Computed values

formula	symmetry	case	experiment	theory	calculated band-gap energy [eV]
ScZn3InO6 (scandium zinc indium oxide)	R3m	constrained to the ScZn3GaO6 lattice	-	DSH	3.31
AlB2-type chromium diboride	-	applied [1-100]–[11-20] shear of +0.75%	unstrained CrB2 (P6/mmm): band gap = 0 eV (a metal, no gap)	DFT (PBEsol)	0.00